{"formula": "beta-germanium nitride", "sg": "No. 176", "case": "(0001) face, d_slab = 6.2 Å", "xc": "HSE06@PBE", "calculated lowest direct band-gap energy E_dir [eV]": 2.111}
{"formula": "MnCoNi6", "sg": "P4/mmm", "case": "neutral Ni-on-Mn antisite, 32-atom cell", "xc": "DFT (r2SCAN)", "density of states within about 0.4 eV of the Fermi energy [states/eV per atom]": 0.867, "electron spin polarization in an energy window around E_F [%]": -65.82, "net magnetic moment of the simulation cell (spin only) [μB]": 37.16, "largest atomic spin magnetic moment [μB]": 3.630}
{"formula": "copper chromium disulfide", "sg": "No. 160", "case": "neutral S on the Cu site, 28 atoms per supercell", "xc": "DFT (r2SCAN)", "calculated widest DOS gap near the Fermi level E_F [eV]": 0.711, "calculated electronic gap between occupied and empty levels [eV]": 0.000, "measured": "CuCrS2 (R3m): band gap = 0.83 eV (nanostructure, UV-vis-NIR absorption)"}
{"formula": "aluminum selenide", "sg": "No. 146", "case": "neutral Se self-interstitial, aluminum-rich, 30 atoms/cell", "xc": "DFT (r2SCAN)", "E_form [eV]": 2.93}
{"formula": "In₃P₂Sb", "sg": "No. 44", "case": "(100) face, d_slab = 8.7 Å", "xc": "hybrid DFT (HSE06)", "ionization energy [eV]": 5.38}
{"formula": "Mo₄GaS₈", "sg": "No. 216", "case": "(001) face, d_slab = 14.7 Å", "xc": "DFT (r2SCAN)", "magnetization M [μB/atom]": 0.07}
{"formula": "antimony selenide", "sg": "No. 62", "case": "nanosheet, 1 layer thick", "xc": "PET-OMat-S+D3(BJ) (machine-learned potential)", "energy of cleavage [J/m²]": 0.53}
{"formula": "MgZrN2", "sg": "R-3m", "xc": "PW91", "calculated widest DOS gap near the Fermi level E_F [eV]": 1.079, "calculated electronic gap between occupied and empty levels [eV]": 1.079}
{"formula": "ordered Ta₀.₅Nb₀.₅", "sg": "No. 11", "xc": "PET-OMAD-S (machine-learned potential)", "bulk modulus B_0 [GPa]": 161}
{"formula": "Co₆NiPtSi₈", "sg": "No. 146", "xc": "MACE-MPA-0 (machine-learned potential)", "V/N [A^3/atom]": 11.3}
{"formula": "antimony trisulfide", "sg": "No. 166", "case": "nanosheet, 1 layer thick", "xc": "SevenNet-l3i5+D3(BJ) (machine-learned potential)", "heat of formation [eV per atom]": -0.29}
{"formula": "Ge₂Sb₂Se₅", "sg": "No. 164", "case": "nanosheet, 1 layer thick", "xc": "r2SCAN+rVV10", "mean nearest-neighbor separation [Å]": 2.788, "distance between the outermost atomic planes [Å]": 13.34, "unit-cell edge length a [Å]": 3.990}
{"formula": "CuPt-ordered InP₀.₅As₀.₅", "case": "(112̄0) face, d_slab = 6.3 Å", "xc": "SCAN", "ionization energy [eV]": 5.26}
{"formula": "SbAs₇", "sg": "No. 6", "case": "neutral Sb on the As site (site 5 of 7), 64 atoms per supercell", "xc": "PBE+D3(BJ)", "average outward displacement of the defect's nearest neighbors [Å]": 0.069, "maximum host-atom displacement [Å]": 0.120}
{"formula": "Zn₂SnSiO₆", "sg": "No. 146", "xc": "DFT (PBE)", "directional harmonic mean hole mass ⟨1/m_h*⟩⁻¹ [mₑ]": 2.134, "mixing enthalpy with respect to R3̄ ZnSnO₃ and R3̄ ZnSiO₃ [meV atom⁻¹]": 36.70}
{"formula": "CrReO₆", "sg": "No. 11", "xc": "DFT (PBE)", "remark": "doubtful", "density of states within about 0.4 eV of the Fermi energy [states/eV per atom]": 0.261}